DFT results

According to DFT (PBEsol), Ga incorporated on the Ge sublattice (Ga_Ge) (next to 6 Co and 3 Ti) in Ti3Co3Ge2Si (P3, No. 143) (substitution level 1/6) has a unit-cell edge length a of 6.020 Å, a c-axis lattice parameter of 3.745 Å, an avg. dopant–NN distance (9 neighbors) of 2.478 Å and a change in average atomic volume of 0.146 %.
According to DFT (PBE), Cl incorporated on the Se sublattice (Cl_Se) (site 4 of 4) in NbWSe4 (niobium tungsten selenide) (P-3m1, No. 164) (substitution level 1/24) (remark: doubtful: it includes the strain energy of another functional's geometry) has a substitutional energy of -0.9 eV.
According to TPSS, HfSn2SiO8 (Pmmm, No. 47) has a computed bandgap energy of 1.8 eV.
At the PET-OMat-S (machine-learned potential) level, Nb2VCN2 (I4/mmm, No. 139) shows a volume per atom of 11 Å³ per atom.
At the DFT (PBE) level, the (1 1 0) surface of FePtNi2 intermetallic (Pmmm, No. 47) (slab thickness = 8.3 Å) shows a magnetization M of 1.1 Bohr magnetons per atom.
At the DFT (PBE) level, Zn4SiGe3N8 (P1) shows a mass per unit volume of 5.340 g/cm^3, a mean NN distance of 1.873 Å, a unit-cell edge length a of 5.469 Å, a unit-cell edge length b of 5.504 Å, a c-axis lattice parameter of 6.402 Å and a mean nearest-neighbour (NN) distance of germanium for a coordination number of 4 of 1.890 Å.
According to HSE06@PBE, LiSi2N3(1 1 0) surface (Cmc2_1, No. 36) (slab thickness = 4.6 Å) has a computed bandgap energy of 4.5 eV. Measurements on bulk LiSi2N3 (Cmc21) find a band gap of 6.4 eV (powder).
At the DFT (PBEsol) level, the (11-20) surface of Al2PSb (R3m) (14.4 Å film) shows a mean NN distance of 2.431 Å, a film thickness (nucleus to nucleus) of 13.39 Å and a shortest nearest-neighbor distance of 2.326 Å.